Computed values

At the DFT (PBEsol) level, the La3GeN(100) surface (space group P4/mbm) (d_slab = 10.5 Å) shows a surface energy of 0.82 J/m2.
According to r2SCAN meta-GGA, Te substituting for Nb in ferroelectric LiNbO3 (space group R3c) (25% Te) (remark: doubtful) has a net spin moment of the cell of 0.440 μB and a largest spin moment on one atom of 0.067 μB.
According to rVV10, a Pb substitutional on Ge in orthorhombic copper germanate (1/8 substitution) (remark: not the ground state) has a substitution energy of 3.06 eV.
At the DFT (PBEsol) level, a (010) film of FeCo2B (about 10 Å thick, with Mn for the outermost Co) shows a work function of 3.88 eV.
At the r2SCAN meta-GGA level, a neutral La vacancy in LaRu2In2B (space group P4/mmm) (24-atom cell) shows a density of states within about 0.4 eV of the Fermi level of 0.459 states/eV per atom.
At the HSE06+D3 level, an isolated sheet of HfZrS2Se2 (space group Cm) (layer count 1) shows a cleavage energy of 0.23 J/m2.
At the r2SCAN meta-GGA level, Mo2GaC (space group R3m) shows a density of states within about 0.4 eV of the Fermi level of 0.512 states/eV per atom.
At the rSCAN level, VTaGe (space group P-62m) shows a calculated band gap of 0.00 eV.
At the DD-RSH-CAM level, InGa3P3As (space group R3m) shows a calculated widest gap near the Fermi level of 1.150 eV and a calculated gap between filled and empty levels of 1.150 eV.
At the r2SCAN meta-GGA level, Pb4SnS5 (space group C2/m) shows a calculated widest gap near the Fermi level of 0.410 eV and a calculated gap between filled and empty levels of 0.410 eV. In experiments on Pb0.8Sn0.2S (alloy, Pnma), the band gap is 1.22 eV (295 K, diffuse reflectance).
At the PET-MAD-S 1.6 (machine-learned potential) level, AgInTiS3 (space group Cmcm) shows a shear modulus (Hill average) of 25.77 GPa, a Young's modulus (Hill average) of 67.17 GPa, a Poisson's ratio (Hill average) of 0.303, a longitudinal speed of sound in a polycrystal of 4.411 km/s, a transverse speed of sound in a polycrystal of 2.344 km/s and an elastic Debye temperature of 279.9 K.
At the PET-OMat-S+D3(BJ) (machine-learned potential) level, Ga10Al6PSe13S2 (space group Pm) (near pair) shows an interaction energy of the pair (negative for attraction) of 0.161 eV.